Sr4Pd8Bi3Sb (Fmm2) | vdW-DF-C09 (remark: doubtful: it includes the strain energy of another functional's geometry) | formation energy from the elements: -0.6 eV per atom
monoclinic Cu2Cd3HgGa2Se8 (C2, No. 5) | DFT-r2SCAN | formation energy from the elements: -0.6 eV per atom
monoclinic Zr2PdSe6 (C2/m, No. 12) | DFT-r2SCAN | formation energy from the elements: -1.0 eV per atom
chalcopyrite lithium gallium selenide | AM05 (remark: doubtful: it includes the strain energy of another functional's geometry) | formation energy from the elements: -0.9 eV per atom
orthorhombic silver antimony sulfide (Pnma, No. 62) | PBEsol+D3(BJ) (remark: doubtful: it includes the strain energy of another functional's geometry) | formation energy from the elements: -0.2 eV per atom [experiment: AgSbS2 (phase not stated): formation enthalpy -103 kJ/mol (298 K, EMF)]
α-sodium metavanadate | WC (remark: doubtful: it includes the strain energy of another functional's geometry) | formation energy from the elements: -2.4 eV per atom [experiment: formation enthalpy -1150 kJ/mol, or -2.38 eV/atom]
cubic Ba4As2Se (Fd-3m, No. 227) | DFT-r2SCAN | formation energy from the elements: -1.6 eV per atom
monoclinic MnSn2O2Cl2 (C2/m, No. 12) | DFT (LDA) (remark: not the ground state; doubtful: it includes the strain energy of another functional's geometry) | formation energy from the elements: -1.4 eV per atom
monoclinic Ca2Bi2Te3SeBr2 (Cm, No. 8) | TM (remark: doubtful: it includes the strain energy of another functional's geometry) | formation energy from the elements: -1.1 eV per atom
Au4Li2Pd (Immm) | DFT-HSE06 | formation energy from the elements: -0.4 eV per atom
rhombohedral Mg2CdZnTe4 (R3m, No. 160) | r²SCAN+SOC (remark: doubtful: it includes the strain energy of another functional's geometry) | formation energy from the elements: -0.8 eV per atom
tetragonal CaY4Rh5 (P4/mmm, No. 123) | DFT-r2SCAN | formation energy from the elements: -0.8 eV per atom
BaCaF2 (R-3m) | DFT-HSE06 (remark: doubtful: it includes the strain energy of another functional's geometry) | formation energy from the elements: -3.0 eV per atom
D022 WNi3 | DFT-r2SCAN | formation energy from the elements: 0.0 eV per atom
tetragonal La2Ni2Ga (P4/mbm, No. 127) | mBEEF (remark: doubtful: it includes the strain energy of another functional's geometry) | formation energy from the elements: -0.5 eV per atom
tetragonal Ni3GeSe4 (I-42m, No. 121) | DFT-PBEsol | formation energy from the elements: -0.2 eV per atom
monoclinic Zr2Ti2As4Te3Se (C2, No. 5) | PET-OMAD-S (machine-learned potential) | formation energy from the elements: -0.9 eV per atom
BaTlAs (P3m1) | optB88-vdW (remark: doubtful: it includes the strain energy of another functional's geometry) | formation energy from the elements: -0.8 eV per atom
cubic MgIn5O8 (F-43m, No. 216) | AM05 (remark: doubtful: it includes the strain energy of another functional's geometry) | formation energy from the elements: -1.7 eV per atom
orthorhombic Na2SnI2Cl2 (Cmmm, No. 65) | DFT (LDA) | formation energy from the elements: -1.4 eV per atom
cubic Nb3Al2C (P4132, No. 213) | DFT-HSE06 (remark: doubtful: it includes the strain energy of another functional's geometry) | formation energy from the elements: -0.6 eV per atom
monoclinic TaMo2Se6 (Cm, No. 8), ultrathin sheet, 1L | PET-MAD-S 1.6 (machine-learned potential) (remark: doubtful: it includes the strain energy of another functional's geometry) | formation energy from the elements: -0.8 eV per atom
rhombohedral Ga3Al5Sb8 (R3m, No. 160) | PET-MAD-S 1.6+D3(BJ) (machine-learned potential) | formation energy from the elements: -0.2 eV per atom
hexagonal YCuSi (P-6m2, No. 187) | DFT-HSE06 (remark: doubtful: it includes the strain energy of another functional's geometry) | formation energy from the elements: -0.7 eV per atom